Relaxed structures from a DFT study of interstitial Ru in LaAlO3 (R-3c)

They can include metastable forms and reference structures, such as a clean host or a free molecule. Learned potentials proposed many of the starting structures, and made any amorphous part.

A periodic cell (Al16La16O48Ru, charge +6, atomic moments summing to 1.9 μB), relaxed in r2SCAN with forces of up to 0.11 eV/Å left:
81
Lattice="-5.3688 3.0997 8.7405 -5.3688 -3.0997 -8.7405 0 -6.1993 8.7405" pbc="T T T"
La -5.41 -3.139 -5.545
O -4.218 -2.192 -3.548
O -5.403 -4.65 -3.263
O -6.903 -2.429 -3.147
Al -5.384 -3.048 -2.454
O -3.555 -3.636 -1.497
La -2.355 -1.3 -1.315
O -5.109 -1.516 -1.201
La -5.35 -6.227 -1.138
La -8.108 -1.517 -1.103
O -6.022 -3.686 -0.801
Al -5.333 -9.23 -0.007
Ru -4.312 -2.858 -0.023
Al -5.388 0.002 0.012
O -4.156 -4.765 0.721
O -2.575 -2.978 0.865
O -5.322 -7.609 1.017
O -4.187 -1.2 0.99
O -6.81 -0.852 0.998
O -1.468 -0.62 1.017
O -8.223 -3.149 1.158
O -9.525 -0.779 1.158
O -6.907 -5.486 1.285
La -6.01 -3.319 1.715
Al -2.693 -1.553 2.205
Al -8.181 -1.461 2.204
Al -5.492 -6.302 2.292
O -3.891 -6.795 3.052
O -1.306 -2.288 3.161
O -2.838 -0.025 3.213
O -8.094 0.065 3.214
La -2.662 -4.662 3.328
O -3.994 -2.474 3.294
O -9.383 -2.319 3.346
O -6.628 -7.163 3.388
O -5.446 -4.745 3.41
O -6.749 -2.169 3.429
La -5.415 0.05 3.368
La -8.255 -4.741 3.458
Al -2.711 -7.721 4.298
Al -0.036 -3.084 4.364
Al -2.718 1.513 4.386
Al -5.333 -3.106 4.521
O -2.694 -6.175 5.43
O -1.428 -3.812 5.369
La -8.007 -1.618 5.359
La -2.731 -1.582 5.417
O -4.15 0.848 5.383
O -8.047 -6.2 5.464
La -5.381 -6.153 5.455
O -9.465 -3.914 5.519
O -6.767 -3.835 5.473
O -5.284 -1.564 5.509
O -6.806 0.679 5.51
O -4.084 -3.922 5.589
Al -8.04 -4.663 6.588
Al -2.641 -4.587 6.557
Al -5.294 -0.031 6.565
O -1.196 -5.35 7.521
O -3.742 -0.683 7.548
O -6.595 -5.436 7.595
La -5.328 -3.187 7.635
O -2.541 -3.013 7.647
O -9.282 -5.472 7.717
O -8.062 -3.11 7.676
O -5.327 1.549 7.652
O -3.876 -5.428 7.801
O -6.414 -0.92 7.777
Al -7.804 -1.649 8.685
Al -2.836 -1.64 8.828
O -4.228 -2.353 9.712
La -8.034 -4.719 9.838
O -5.337 -4.787 9.926
La -2.701 -4.628 9.87
La -5.335 0.021 9.861
O -6.878 -2.443 9.982
Al -5.405 -3.136 10.941
O -3.942 -3.794 11.97
O -5.368 -1.542 12.008
O -6.603 -3.93 12.129
La -5.325 -3.078 14.167

A periodic cell (Al16La16O48Ru, charge +5, atomic moments summing to 0.9 μB), relaxed in r2SCAN with forces of up to 0.26 eV/Å left:
81
Lattice="-5.3688 3.0997 8.7405 -5.3688 -3.0997 -8.7405 0 -6.1993 8.7405" pbc="T T T"
La -5.374 -3.052 -5.489
O -5.308 -4.518 -3.493
O -6.564 -2.188 -3.269
O -3.732 -2.293 -2.956
Al -5.35 -3.074 -2.198
O -3.906 -4.091 -1.323
O -6.604 -3.938 -1.171
La -5.374 -6.195 -1.12
La -7.958 -1.523 -1.099
O -5.312 -1.581 -0.962
La -2.774 -0.717 -0.709
Al -8.012 -4.595 -0.036
Al -5.317 -9.132 0.087
O -2.511 -3.022 0.329
O -7.922 -3.042 0.993
O -9.468 -0.869 0.989
O -5.133 -7.619 1.055
O -6.691 -5.412 1.07
La -5.389 -3.076 1.098
O -4.016 -5.206 1.231
O -6.748 -0.661 1.154
O -4.051 -0.632 1.218
O -1.356 -0.508 1.201
Al -8.072 -1.556 2.115
Al -5.333 -6.15 2.208
Al -2.662 -1.396 2.293
O -3.943 -2.501 3.019
O -1.331 -2.386 3.082
O -6.714 -7.049 3.164
La -8.033 -4.673 3.231
O -9.367 -2.479 3.151
O -6.661 -2.301 3.231
La -5.346 0.029 3.226
La -2.656 -4.657 3.324
O -8.235 -0.036 3.294
O -4.056 -6.957 3.42
O -5.479 -4.682 3.351
O -2.726 -0.043 3.481
Al -5.283 -3.085 4.305
Al -8.017 -7.698 4.391
La -8.084 -1.874 5.154
O -5.063 -1.47 5.24
O -7.938 -6.085 5.329
La -5.413 -6.087 5.431
O -3.95 -3.84 5.362
O -6.738 0.523 5.369
O -2.517 -6.147 5.493
O -9.402 -3.87 5.472
O -1.309 -3.709 5.469
La -2.573 -1.533 5.463
O -6.646 -3.766 5.56
O -3.993 1.007 5.58
Al -5.147 -0.085 6.417
Al -2.639 -4.487 6.465
Al -8.065 -4.698 6.573
Ru -7.73 0.17 7.027
O -6.609 -1.286 7.323
O -9.459 -5.696 7.504
O -4.15 -5.259 7.546
O -6.754 -5.493 7.634
La -5.281 -3.174 7.648
O -2.728 -3.044 7.643
O -3.965 -0.693 7.629
O -5.976 1.166 7.56
O -1.273 -5.214 7.701
O -8.212 -3.331 7.841
Al -5.477 -6.142 8.778
Al -8.081 -1.792 8.787
O -5.369 -4.559 9.771
La -5.324 -0.027 9.807
La -8.012 -4.687 9.893
La -2.692 -4.384 9.945
O -6.718 -2.259 9.868
O -4.013 -2.22 9.865
Al -5.382 -3.077 10.93
O -6.701 -3.982 12
O -4.011 -3.88 11.984
O -5.427 -1.615 12.087
Al -5.379 0.003 13.028
Al -8.033 -4.619 13.096
La -5.325 -3.042 14.157
